PBEsol predicts that Y7InN7 in P4/mmm, no. 123 has a bulk modulus of 131 GPa.
r²SCAN+U+rVV10 gives the (11-20) surface plane of CuNO3 in R-3c, no. 167 a surface energy of 0.55 J/m^2.
r2SCAN gives the (10-12) surface plane of ScTi3N2 in P63/mmc, no. 194 a surface energy of 1.97 J/m^2.
r2SCAN gives MgCu4Sn-type LaMgNi4 a modulus of rigidity of 48 GPa and a modulus of elasticity in tension of 127 GPa.
r²SCAN+rVV10 gives K2VSbSe2S3 in Pm, no. 6 a crystal density of 3.23 g/cm^3, a ΔE vs. competing phases of 30 meV atom⁻¹ and an energy of cohesion of 3.68 eV per atom.
r2SCAN gives NiPtAl in P-62m, no. 189 a volume per atom of 13.0 Å³ per atom.
HSE06+D3 predicts that YBiO4 in C2/c, no. 15 has a volume per atom of 12.7 Å³ per atom.
r2SCAN predicts that Hf8C5 in R-3m has a modulus of rigidity of 115 GPa and a modulus of elasticity in tension of 283 GPa.
r²SCAN+rVV10 predicts that KYMgGe2Se6 in P312, no. 149 has a formation energy of -1.13 eV per atom.
r2SCAN gives Cu3WAsSe3 in Pma2, no. 28 a calculated bandgap energy of 0.90 eV.
r²SCAN+rVV10 gives PbSn7Te8 in R3m, no. 160 a crystal density of 6.62 g/cm^3, a ΔE vs. competing phases of 4 meV atom⁻¹ and an energy of cohesion of 3.27 eV per atom.
r²SCAN+rVV10 predicts that NaLiSnTe2 in Pnma has a volume per atom of 28.5 Å³ per atom.
r2SCAN gives the (123) surface plane of NiGa2 in Immm, no. 71 (without spin polarization) a surface energy of 1.17 J/m^2.
r2SCAN gives Fe4CoSn4 in I4/m, no. 87 a total magnetic moment per atom of 0.00 μ_B/atom.
r2SCAN gives the (331) surface of MgWRuOs in F-43m a surface energy of 2.96 J/m^2.
r2SCAN predicts that Pb(CO3)2 in Pa-3, no. 205 has a total magnetic moment per atom of 0.00 μ_B/atom.
r2SCAN gives LaTaO4 in I41/a, no. 88 an electronic part of the relative permittivity at the r²SCAN level of 4.15. Experiment gives LaTaO4 (monoclinic P21/c) an electronic permittivity of 4.63 (ceramic, 300 K, infrared reflectivity fit).
r2SCAN predicts that GeAs in C2/m, no. 12 has a modulus of rigidity of 18 GPa and a modulus of elasticity in tension of 44 GPa.
r²SCAN+rVV10 predicts that calcite-type InBO3 has an electron density-of-states effective mass of 0.46 m_e, a valence-band DOS effective mass of 6.30 m_e, a minimum interband spacing to the next-higher band over near-edge electron states of 3.39 eV, a smallest principal value of the conduction-band effective mass tensor of 0.39 m_e, an effective electron mass m_n* in the direction of largest mass of 0.64 m_e and an energy separation between the CBM and the opposite-spin conduction band edge of 0.00 eV.
r2SCAN predicts that CaMgAlPN4 in I-4, no. 82 has a bulk modulus of 150 GPa.
r²SCAN, from the Fermi surface gives Fe3CoAl4 in P4/mmm, no. 123 a mean plasma energy ħω_p of 2.74 eV.
r²SCAN+rVV10 predicts that IrPt4Cu9Ga2 in Cmmm, no. 65 has a modulus of rigidity of 62 GPa and a modulus of elasticity in tension of 169 GPa.
r2SCAN predicts that K2CeO3 in C2/m has a modulus of rigidity of 32 GPa and a modulus of elasticity in tension of 84 GPa.
HSE06 predicts that ordered Mg0.5Zn0.5As in P21/c, no. 14 has a calculated bandgap energy of 0.99 eV.